DFT results

At the PBEsol level, Fe₃CoPtNi [P4mm, #99] (+0.5% (001) biaxial strain) shows a net magnetization of 1.80 μB/atom.

According to PBEsol, Co₂Pd₄Ge₂Si [Pm, #6] (in the Pt₂Pd₄Ge₂Si lattice) has a net magnetization of 0.20 μB/atom.

According to PBE, Ti2TaVS8 [Cmm2] has a net magnetization of 0.12 μB/atom.

At the PBE level, Mn₃Fe₃Sn₂ [P6̄m2, #187] (+3% (0001) biaxial strain) (remark: doubtful: the cell may not be fully relaxed) shows a net magnetization of 1.84 μB/atom.

According to PBE, gadolinium aluminate (GdAlO₃) [R3̄c, #167] (+3% strain along [11̄00], no Poisson relaxation) has a net magnetization of 1.40 μB/atom.

According to PBE, CaCo₉Zn₂ [R3̄m, #166] has a net magnetization of 1.15 μB/atom.

According to r2SCAN, CrTi₅ZrN₇ [I4mm, #107] ([001]–[100] shear strain: +3.6%) has a net magnetization of 0.17 μB/atom.

According to PBE, LuFe₂O₄ [C2/m, #12] (-2% (001) biaxial strain) has a net magnetization of 0.00 μB/atom. As measured, unstrained LuFe2O4 (charge-ordered layered rhombohedral-derived, R-3m) has a saturation moment per atom of 0.4143 μB (magnetisation).

At the PBEsol level, RhCu [Pmma] (+1.2% uniaxial strain along [010]) shows a net magnetization of 0.36 μB/atom.

At the PBE+U level, Sr₂Ni₃O₅ [Immm, #71] shows a net magnetization of 0.00 μB/atom.

According to PW91, Fe2CuNi5 [Pmmm] has a net magnetization of 1.11 μB/atom.

At the PBEsol level, CoAg [Pm3̄m, #221] shows a net magnetization of 0.86 μB/atom.

At the PBE level, PbRuO₃Se [Amm2, #38] shows a net magnetization of 0.21 μB/atom.

According to r2SCAN, manganese nickel nitride (Mn₃NiN) [P4/mmm, #123] has a net magnetization of 2.12 μB/atom.

According to WC, TaMoRu₂Co₂ [Imm2, #44] has a net magnetization of 0.13 μB/atom.

At the PBE level, BaFe₂HfO₆ [R3, #146] (+2% (101̄0) biaxial strain) shows a net magnetization of 0.00 μB/atom.